First-principles data

1. HfSeTe (space group P2/m): LAK (remark: doubtful: it includes the strain energy of another functional's geometry) formation energy -1.11 eV/atom
2. In$_{2}$Al$_{3}$As$_{5}$ (space group R3m): DFT-LDA (remark: doubtful: it includes the strain energy of another functional's geometry) formation energy -0.36 eV/atom
3. In$_{3}$Se$_{2}$S (space group Cm): r2SCAN+D3(BJ) formation energy -0.69 eV/atom
4. Hf$_{2}$VSe$_{6}$, sheet: MACE-MPA-0 (machine-learned potential) formation energy -1.10 eV/atom
5. GeSi5 (space group P2/m): GGA-PBEsol formation energy 0.01 eV/atom
6. Y$_{2}$Sc$_{5}$InN$_{8}$ (space group C222): DFT-LDA formation energy -1.99 eV/atom
7. Pb2Si4C3Ge3 (space group Cm): PET-OMat-S (machine-learned potential) formation energy 0.43 eV/atom
8. YTaO4 (space group I-4m2): MS2 (remark: doubtful: it includes the strain energy of another functional's geometry) formation energy -3.33 eV/atom [measured: YTaO4 (M' monoclinic, P2/c): formation enthalpy -2067 kJ/mol (powder, 298 K, oxide melt solution calorimetry with literature oxide enthalpies)]